Simulation summary

r²SCAN+U predicts that Ni$_{2}$InSbO$_{6}$ (No. 146) has a bulk modulus of 186 GPa.
DFT (r2SCAN) gives Ca$_{5}$Nb$_{5}$O$_{17}$ (No. 58) a bulk modulus of 124 GPa.
DFT (r2SCAN) predicts that Ce$_{6}$TaO$_{12}$ (No. 148) has a bulk modulus of 148 GPa.
r²SCAN+rVV10 gives Ni$_{3}$Bi$_{2}$S$_{2}$ (No. 199) a bulk modulus of 81 GPa.
r²SCAN+rVV10 predicts that Pd$_{5}$GeSb (No. 123) has a bulk modulus of 169 GPa.
r²SCAN+U gives Bi$_{2}$MgMnO$_{6}$ (No. 14) a bulk modulus of 118 GPa.
r²SCAN+rVV10 gives Ca$_{3}$As$_{4}$ (No. 43) a bulk modulus of 49 GPa.
Measurements on HgIn2Te4 (defect stannite, I-42m) find a bulk modulus of 29.9 GPa (single crystal, ultrasonic pulse superposition). DFT (r2SCAN) predicts that defect chalcopyrite HgIn2Te4 (I-4) has a bulk modulus of 25 GPa.
DFT (r2SCAN) gives SrNiZn (No. 12) a bulk modulus of 46 GPa.
DFT (r2SCAN) gives Ca2RhZn3 (R-3m) a bulk modulus of 74 GPa.
In the lab, EuMnO3 (Pnma) shows a bulk modulus of 185 GPa (orthorhombic distorted perovskite, powder, 298 K, Birch-Murnaghan fit, synchrotron high-pressure XRD). DFT (r2SCAN) predicts that EuMnO$_{3}$ (No. 62) has a bulk modulus of 182 GPa.
r²SCAN+rVV10 predicts that LiSr$_{8}$Mn$_{15}$Sb$_{16}$ (No. 8) has a bulk modulus of 45 GPa.
DFT (r2SCAN) predicts that YW$_{15}$Ru$_{48}$ (No. 42) has a bulk modulus of 313 GPa.
DFT (r2SCAN) gives TaBeGa (No. 12) a bulk modulus of 174 GPa.
DFT (r2SCAN) predicts that Ca$_{2}$MgIn$_{8}$ (No. 123) has a bulk modulus of 40 GPa.
r²SCAN+rVV10 gives Sr$_{2}$Zn$_{2}$As$_{3}$ (No. 12) a bulk modulus of 57 GPa.
DFT (r2SCAN) predicts that HfFeSi (No. 62) has a bulk modulus of 165 GPa.
DFT (r2SCAN) predicts that K$_{4}$Nb$_{3}$O$_{10}$ (No. 139) has a bulk modulus of 114 GPa.
DFT (r2SCAN) predicts that Cu7Ge (Fm-3m) has a bulk modulus of 154 GPa.
DFT (r2SCAN) predicts that Ba$_{2}$Sr$_{2}$Au$_{3}$ (No. 63) has a bulk modulus of 26 GPa.
DFT (r2SCAN) gives Y$_{2}$MgIr$_{2}$ (No. 127) a bulk modulus of 103 GPa.
DFT (r2SCAN) gives LiFe$_{6}$Ga$_{6}$ (No. 71) a bulk modulus of 117 GPa.
DFT (r2SCAN) predicts that chalcopyrite CuBS$_{2}$ has a bulk modulus of 123 GPa.
r²SCAN+rVV10 predicts that Ga$_{11}$CrSe$_{30}$ (No. 1) has a bulk modulus of 21 GPa.
DFT (r2SCAN) predicts that FeCo$_{2}$Sn$_{3}$ (No. 51) has a bulk modulus of 102 GPa.
r²SCAN+rVV10 predicts that NaInCl4 (C2/m) has a bulk modulus of 17 GPa.
DFT (r2SCAN) gives W2O3(PO4)2 (P21/m) a bulk modulus of 63 GPa.
r²SCAN+rVV10 predicts that CoSb$_{3}$C$_{8}$N$_{8}$H$_{20}$F$_{24}$ (No. 1) has a bulk modulus of 20 GPa.
Experimentally, YbMg2Bi2 (P-3m1) has a bulk modulus of 38 GPa (resonant ultrasound spectroscopy). r²SCAN+rVV10 gives YbMg$_{2}$Bi$_{2}$ (No. 164) a bulk modulus of 42 GPa.
DFT (r2SCAN) predicts that Mn11Ge8 (Pnma) has a bulk modulus of 81 GPa.
DFT (r2SCAN) predicts that Sc$_{3}$SbSe$_{2}$ (No. 71) has a bulk modulus of 80 GPa.
DFT (r2SCAN) predicts that Ti$_{3}$ON$_{3}$ (No. 217) has a bulk modulus of 175 GPa.